DFT results

At the vdW-DF-C09 level, In2Ga2Sb3As (space group R3m) shows a density of states within about 0.2 eV of the Fermi level of 0.075 states/eV per atom.
At the PET-OMat-S (machine-learned potential) level, Fe3Se4 (space group P63/m) shows a lowest optical phonon at the zone centre (negative if imaginary) of 68.44 cm⁻¹.
According to PBEsol, monoclinic ZrPt3Ge2Si2 (space group Pm, no. 6) has a volume of 16.9 Å³/atom.
At the HSE06+D3 level, rhombohedral GeI3 (space group R-3, no. 148) (pressurized to 4 GPa) shows a calculated band gap of 2.32 eV.
According to PET-OMat-S (machine-learned potential), monoclinic ordered Cd0.25Zn0.5Hg0.25Se0.75Te0.25 (space group Cm, no. 8) (ordered Cm structure with 50% unlike-atom pairs) has a volume of 28.4 Å³/atom.
According to r2SCAN, orthorhombic ordered Ba0.5Sr0.5PtPb3 (space group Amm2, no. 38) has a formation energy of -0.53 eV/atom.
At the PET-MAD-S 1.6 (machine-learned potential) level, tetragonal ordered Cs0.5Rb0.5MgBi (space group P4mm, no. 99) shows a shear modulus (Hill average) of 12.43 GPa, a Young's modulus (Hill average) of 30.48 GPa, an elastic constant C11 of 43.99 GPa, an elastic constant C12 of 5.66 GPa, an elastic constant C13 of 10.81 GPa and an elastic constant C33 of 26.74 GPa.
At the LAK level, tetragonal Hg2SnS2Te (space group I4/mmm, no. 139) (pressurized to 1.5 GPa) shows a density of states within about 0.2 eV of the Fermi level of 0.248 states/eV per atom.
At the OFR2 level, hexagonal ZrGe2 (space group P6222, no. 180) shows a formation energy of -0.53 eV/atom.
According to r2SCAN, BaPd2S4 (space group P21/m) (-1.6% biaxial strain in the (001) plane) has a calculated smallest direct gap of 1.133 eV.
According to MACE-MPA-0 (machine-learned potential), tetragonal Mn5C3 (space group I4/mcm, no. 140) (remark: doubtful: it relaxed to a cell whose proportions differ from the given one's by over 8%) has a formation energy of 0.06 eV/atom.
According to HSE06, rhombohedral ordered Hg0.2Zn0.8Te (space group R3m, no. 160) (-1% axial strain in the [0001] direction) has a calculated smallest direct gap of 1.341 eV.
According to r2SCAN, tetragonal Co2Ag2Cu (space group I4mm, no. 107) (remark: doubtful: it relaxed to a cell whose proportions differ from the given one's by over 8%) has a volume of 13.7 Å³/atom.
Experiment gives CaCrF5 (C2/c) a volume of 14.11 Å³/atom (diffraction). According to PBEsol, orthorhombic CaCrF5 (space group Immm, no. 71) (remark: doubtful: it relaxed to a cell whose proportions differ from the given one's by over 8%) has a volume of 14.3 Å³/atom.
At the TM level, rhombohedral ReB3 (space group R-3m, no. 166) shows a volume of 9.0 Å³/atom.
According to PBEsol, orthorhombic Mn2Co3Si (space group Cmmm, no. 65) has a lattice constant a of 3.947 Å, a lattice constant b of 11.91 Å, a lattice constant c of 5.563 Å, a density of 7.995 g/cm³, a mean distance to the nearest neighbour of 2.389 Å and a shortest distance from Mn to its first shell of neighbours of 2.408 Å.